Ba2MnN4 [Fmmm]
functional: DFT-r2SCAN
remark: doubtful: two programs disagree under PBEsol
density of states within about 0.4 eV of the Fermi energy: 0.558 states/eV per atom
spin polarization near the Fermi level: -98.23 %
maximum spin magnetic moment on a single atom: 2.714 μB

cubic Ni$_{4}$IrNb [F$\bar{4}$3m], neutral iridium-on-niobium antisite defect (IrNb), 24-atom simulation cell
functional: DFT-PBEsol
density of states within about 0.4 eV of the Fermi energy: 1.218 states/eV per atom
spin polarization near the Fermi level: -13.02 %
net spin magnetization integrated over the cell: 5.853 μB
maximum spin magnetic moment on a single atom: 0.386 μB

trigonal Ga$_{4}$Zr$_{8}$CN$_{3}$ [P$\bar{3}$m1], neutral gallium-on-zirconium antisite defect (GaZr) (site 3 of 4), 48-atom simulation cell
functional: DFT (LDA)
density of states within about 0.4 eV of the Fermi energy: 0.358 states/eV per atom

trigonal NbHf$_{3}$S$_{8}$ [P$\bar{3}$m1]
functional: r2SCAN+rVV10
density of states within about 0.4 eV of the Fermi energy: 0.204 states/eV per atom

tetragonal NiY$_{5}$Se$_{4}$ [I4/m]
functional: DFT-HSE06
density of states within about 0.4 eV of the Fermi energy: 0.510 states/eV per atom

cubic MnIrBa$_{2}$O$_{6}$ [Fm$\bar{3}$m], neutral iridium vacancy defect (VIr), 40-atom simulation cell
functional: DFT-HSE06
density of states within about 0.4 eV of the Fermi energy: 0.109 states/eV per atom
spin polarization near the Fermi level: 22.86 %
net spin magnetization integrated over the cell: 22.6 μB
maximum spin magnetic moment on a single atom: 3.872 μB

Ti5Si3 [P63/mcm], Co substituting for Si, 1 in 12
functional: r2SCAN+rVV10
density of states within about 0.4 eV of the Fermi energy: 0.732 states/eV per atom

cubic Ga$_{5}$CuO$_{8}$ [F$\bar{4}$3m]
functional: DFT-r2SCAN
density of states within about 0.4 eV of the Fermi energy: 0.460 states/eV per atom
spin polarization near the Fermi level: -14.66 %
maximum spin magnetic moment on a single atom: 0.079 μB

tetragonal ZnNb$_{4}$Si [P4/mcc], neutral silicon vacancy defect (VSi), 24-atom simulation cell
functional: DFT-r2SCAN
density of states within about 0.4 eV of the Fermi energy: 0.756 states/eV per atom

trigonal VW$_{3}$S$_{7}$Te [P3m1], neutral tellurium-on-sulfur antisite defect (Te$_{\mathrm{S}}$) (site 2 of 7), 36-atom simulation cell
functional: HSE06+D3(BJ)
density of states within about 0.4 eV of the Fermi energy: 0.055 states/eV per atom
spin polarization near the Fermi level: -65.06 %
net spin magnetization integrated over the cell: 3 μB
maximum spin magnetic moment on a single atom: 1.063 μB

La2CuAl3 [P63/mmc], neutral Al interstitial, 36-atom cell
functional: DFT-r2SCAN
density of states within about 0.4 eV of the Fermi energy: 0.492 states/eV per atom

MgV2O4 [R3m]
functional: mBEEF
density of states within about 0.4 eV of the Fermi energy: 0.351 states/eV per atom
spin polarization near the Fermi level: 100 %
maximum spin magnetic moment on a single atom: 2.000 μB
experiment: MgV2O4 (tetragonally distorted spinel, I-4m2): ordered moment 0.47 μB (for V, neutron diffraction)